Within PBEsol, on the structure from r2SCANh, of the electrons alone, at long wavelengths, Mo<sub>2</sub>Bi<sub>2</sub>O<sub>9</sub> (Pbcn, No. 60) is found to have a refractive index n (PBEsol) of 2.479 and a PBEsol birefringence of 0.218.

Ga<sub>5</sub>Y<sub>3</sub>O<sub>12</sub> (Ia-3d, No. 230) was studied in an optimally tuned hybrid (PBE-based, with a spin-orbit correction), where its calculated energy difference ΔE<sub>g</sub> between the smallest direct and fundamental band gaps using the optimally tuned (OT) hybrid equals 0.00 eV.

WGe<sub>2</sub> (Pnma, No. 62) was studied in DFT (r2SCAN), where its spin polarization of the current (negative for minority spin) equals 0.00 %, its lowest Drude plasma frequency in any crystal direction equals 1.47 eV, its plasma frequency maximized over polarization directions equals 1.81 eV, its electron mean free path–resistivity product λρ_0 equals 73.6 10⁻¹⁶ Ω m², its ρλ along the best axis equals 58.7 10⁻¹⁶ Ω m² and its resistivity scaling figure of merit ρ<sub>0</sub> × λ (worst axis) equals 87.1 10⁻¹⁶ Ω m².

Within Boltzmann equation in r2SCAN, In<sub>4</sub>Te<sub>3</sub> (Pnnm, No. 58) is found to have a ratio of coherence conductivity κ<sub>c</sub> to total lattice thermal conductivity κ<sub>L</sub> at 300 K (BTE with the r2SCAN functional) of 17.25 %, a κ<sub>L</sub>,max/κ<sub>L</sub>,min (r2SCAN, 300 K) of 2.37, a lowest directional κ<sub>L</sub> at 300 K (r2SCAN) of 0.37 W/(m·K), an average frequency-normalised phonon broadening at 300 K at the r2SCAN level of 3.8 % and a lattice thermal conductivity (κ<sub>xx</sub> + κ<sub>yy</sub> + κ<sub>zz</sub>)/3 at 300 K (r2SCAN, BTE) of 0.60 W/(m·K).

The (0 1 0) facet of β-SnS (Cmcm, No. 63) was studied in r2SCAN+rVV10, where its γ<sub>surf</sub> equals 0.26 J/m2.

Within the bands' velocities (r2SCAN, with PBEsol's spin-orbit correction), AlHgSr (Imm2, No. 44) is found to have a plasma frequency ω<sub>p</sub> (r²SCAN, with any spin-orbit correction) of 3.41 eV.

VTl<sub>2</sub>F<sub>5</sub> (P4/mmm, No. 123) was studied in HSE06 with independent particles, at long wavelengths, where its long-wavelength birefringence in the independent-particle approximation with HSE06 bands equals 0.010 and its n(0) (HSE06, IPA) equals 1.68.

TaBi<sub>6</sub>O<sub>12</sub> (R-3, No. 148) was studied in r2SCAN+rVV10, where its bulk modulus equals 91 GPa.

Pd8InTe2 (C2/m) was studied in DFT (r2SCAN), where its calculated VBM–CBM gap equals 0.00 eV.

Within r2SCAN+U, spiroffite (Mn<sub>2</sub>Te<sub>3</sub>O<sub>8</sub>) is found to have a bulk modulus of 43 GPa.

Within hybrid DFT (HSE06), Ba2Ag2Te3 (C2/m) is found to have a calculated E<sub>g</sub> (direct) of 2.07 eV.

Within r2SCAN+rVV10, Zn<sub>2</sub>Ba<sub>2</sub>Sb<sub>3</sub> (C2/m, No. 12) is found to have a bulk modulus of 42 GPa.

Within DFT (r2SCAN), MgGeP<sub>2</sub> (I-42d, No. 122) is found to have a calculated direct-gap volume deformation potential a<sub>V</sub> of 2.85 eV.

Within HSE06+D3, zinc-blende CdS (F-43m, No. 216) is found to have a mean atomic volume of 24.5 Å^3/atom. In experiments on it, the volume is 24.81 Å³/atom (diffraction).

Within DFT (r2SCAN), alpha-Si3N4 (P31c) is found to have a max. principal κ<sub>L</sub> (300 K, BTE, r2SCAN) of 183.24 W/(m·K).

Ga<sub>5</sub>Mg<sub>2</sub> (I4/mmm, No. 139) was studied in DFT (r2SCAN), where its modulus of rigidity equals 36 GPa and its modulus of elasticity in tension equals 91 GPa.

In3GaN4 (Cm) was studied in G0W0 with spin-orbit coupling, where its calculated VBM–CBM gap equals 0.82 eV.

ordered CdTe<sub>0.25</sub>S<sub>0.75</sub> (I-42m, No. 121) (temperature: 300) was studied in r2SCAN+rVV10, where its max. principal κ<sub>L</sub> (300 K, BTE, r2SCAN) equals 4.74 W/(m·K), its Tr(κ<sub>L</sub>)/3 of the isotopically pure material at 300 K (BTE, r2SCAN functional) equals 4.62 W/(m·K), its four-phonon scattering fraction for heat-carrying modes at 300 K from the Boltzmann transport equation with r2SCAN equals 27.8 %, its thermal-conductivity-weighted median phonon mean free path at 300 K from r2SCAN BTE calculations equals 118.7 nm, its lattice thermal conductivity κ<sub>a</sub> at 300 K from r2SCAN BTE calculations equals 4.74 W/(m·K) and its κ<sub>L</sub> along b at 300 K (r2SCAN, phonon BTE) equals 4.74 W/(m·K).

Within DFT (r2SCAN), the (0 0 1) facet of CdLiBO<sub>3</sub> (P-1, No. 2) is found to have a γ<sub>surf</sub> of 0.40 J/m2.

WHfSi (P-62m, No. 189) was studied in r2SCAN, from the optical spectrum, where its intraband plasma energy ħω_p equals 2.96 eV.

ThTe<sub>2</sub>Cl<sub>2</sub> (C2/m, No. 12) was studied in hybrid DFT (HSE06), where its calculated E<sub>g</sub> (direct) equals 1.56 eV, its crystal density equals 4.93 g/cm3 and its E<sub>hull</sub> (compound itself excluded from the hull) equals 18 meV/atom.

V2InC (P63/mmc) was studied in DFT (r2SCAN), where its electrical resistivity due to phonon scattering at 300 K in the direction of highest conductivity (r²SCAN plus any spin-orbit coupling correction) equals 23.43 uOhm cm.

Within DFT (r2SCAN), GaNb<sub>4</sub>C<sub>3</sub> (P6<sub>3</sub>/mmc, No. 194) is found to have a crystal density of 7.69 g/cm3, an E<sub>hull</sub> (compound itself excluded from the hull) of -12 meV/atom, a cohesive energy of the solid of 7.09 eV per atom and an electronic density of states at the Fermi level N(E<sub>F</sub>) of 0.28 per eV per atom.

The (20-21) surface of NiAs-type ScTe (P63/mmc) was studied in DFT (r2SCAN), where its vacuum work function equals 3.15 eV.

Within DFT (r2SCAN), Cu<sub>3</sub>Si (P6<sub>3</sub>/mmc, No. 194) is found to have a magnetic moment per atom of 0.00 μB per atom.

Within DFT (r2SCAN), Sc9Al3N2 (P-3m1) is found to have a width of the energy window where the principal components of Re ε differ in sign of 0.00 eV, a C* of 2, a L* of 76, a CIELAB a* of 2, a yellowness (b*) of -2 and a minimum ħω_p over polarizations of 1.77 eV.

Within DFT (r2SCAN), the (10-11) facet of Co<sub>12</sub>Mn<sub>5</sub>Y<sub>2</sub> (R-3m, No. 166) is found to have a γ<sub>surf</sub> of 1.80 J/m2.

Ta2Sb4O11 (P-1) was studied in DFT (r2SCAN), where its magnetic moment per atom equals 0.00 μB per atom.

antiperovskite Li<sub>3</sub>OCl was studied in DFT (r2SCAN), where its crystal density equals 2.10 g/cm3, its E<sub>hull</sub> (compound itself excluded from the hull) equals 25 meV/atom and its cohesive energy of the solid equals 3.77 eV per atom.

Ta2Nb2C3 (C2/m) was studied in DFT (r2SCAN), where its formation enthalpy equals -0.69 eV per atom.

SnCd<sub>2</sub>GeAs<sub>4</sub> (I-4, No. 82) was studied in r2SCAN+rVV10, where its formation enthalpy equals -0.15 eV per atom.

CuCsO (Cmcm, No. 63) was studied in DFT (r2SCAN) (remark: without LO-TO splitting), where its ω<sub>max</sub>(Γ) equals 622 1/cm.